Calculated properties

compound; space group; case; functional; remark; result; expt.
Mn2Co3GaS8 (manganese cobalt gallium sulfide); R-3m; -; r²SCAN; not the ground state; ΔE_f -0.73 eV atom⁻¹; -
S; Cmcm; -; r2SCAN+D3(BJ); -; mean atomic volume 23.7 Å^3/atom; S (Fddd): volume = 25.76 Å³/atom (298 K, diffraction)
Fe3AlInSi3; P-1; +2% biaxial strain in the (001) plane; MACE-MPA-0 (machine-learned potential); -; mean atomic volume 13.3 Å^3/atom; -
Hg3Mg3SSe5; P3m1; -; TASK; -; hole effective mass (harmonic mean over directions) 0.339 m_e; -